Calculated properties

## monoclinic potassium tantalum niobium oxide (K3TaNb2O9) [Cm, no. 8], biaxial ε∥ = +3%, (001) plane
PBEsol results
volume per atom: 13 Å3/atom

## TiMoC [P3m1], +1% uniaxial strain along [0001]
PBE results
volume per atom: 13 Å3/atom

## wurtzite GaAs [P63mc]
PBE results
volume per atom: 24 Å3/atom
experimental value: GaAs (F-43m): volume 22.59 Å³/atom (diffraction)

## half-Heusler IrMnSb
PBE results
volume per atom: 19 Å3/atom

## rhombohedral Ca-Mg-Gd compound Ca3Mg3Gd2 [R-3m, no. 166], biaxial ε∥ = +2.4%, (0001) plane
PET-OMat-S (machine-learned potential) results
volume per atom: 34 Å3/atom

## orthorhombic hafnium titanium oxide (HfTiO4) [Pmmn, no. 59], at 4 gigapascals
SevenNet-0 (machine-learned potential) results
volume per atom: 10 Å3/atom

## cubic Ag [Fm-3m, no. 225]
PBE results
volume per atom: 18 Å3/atom
experimental value: volume 16.87 Å³/atom (diffraction)

## Heusler MnNi2Si
PBEsol results
volume per atom: 11 Å3/atom

## WMo2ReS8 [Pmm2]
PBE+D3(BJ) results
volume per atom: 17 Å3/atom

## monoclinic Nb8CN7 [C2/m, no. 12], uniaxially strained by -0.5% along [100]
PBEsol results
volume per atom: 10 Å3/atom

## monoclinic niobium vanadium tungsten sulfide (NbVWS8) [Cm, no. 8]
r2SCAN+D3(BJ) results
volume per atom: 27 Å3/atom

## rhombohedral NbMoCSi [R3m, no. 160], biaxial ε∥ = -3.6%, (11-20) plane
PBEsol results
volume per atom: 13 Å3/atom

## rhombohedral tin lead silicide (Sn2PbSi) [R3m, no. 160]
PBE results
volume per atom: 34 Å3/atom

## Fe4PtPdNi2 [Pmm2]
PET-OMat-S (machine-learned potential) results
volume per atom: 13 Å3/atom

## AgPb4O4Cl [P4/n]
rev-vdW-DF2 results
volume per atom: 21 Å3/atom
experimental value: volume 21.02 Å³/atom (diffraction)

## GeSi3O8 [C2], +2.4% uniaxial strain along [010]
rigid-ion Morse (force field) results
volume per atom: 15 Å3/atom

## rhombohedral lithium tantalum niobium oxide (Li2TaNbO6) [R3, no. 146]
PBE results
volume per atom: 11 Å3/atom

## trigonal Ga-Al-Bi compound GaAlBi2 [P3m1, no. 156]
PBE results
volume per atom: 34 Å3/atom

## tetragonal cadmium zinc selenide (CdZnSe2) [P-4m2, no. 115]
PBE results
volume per atom: 27 Å3/atom

## hexagonal molybdenum phosphide (MoP) [P6_3/mmc, no. 194], at 10 gigapascals
r2SCAN results
volume per atom: 14 Å3/atom
experimental value: MoP (P-6m2) at ambient pressure: volume 14.35 Å³/atom (diffraction)

## cubic Ta [Fm-3m, no. 225]
r2SCAN results
volume per atom: 19 Å3/atom
experimental value: Ta (P-421m): volume 18.44 Å³/atom (295 K, diffraction)

## trigonal lithium manganese vanadium fluoride (LiMnVF6) [P321, no. 150]
PBE+U results
volume per atom: 12 Å3/atom
experimental value: volume 11.32 Å³/atom (293 K, diffraction)

## MgAl2SnO6 [P-3m1], -3% biaxial strain in the (0001) plane
MACE-MPA-0+D3(BJ) (machine-learned potential) results
volume per atom: 11 Å3/atom

## monoclinic Sn2Hg6Se5Te3 [Pm, no. 6]
rVV10 results
volume per atom: 28 Å3/atom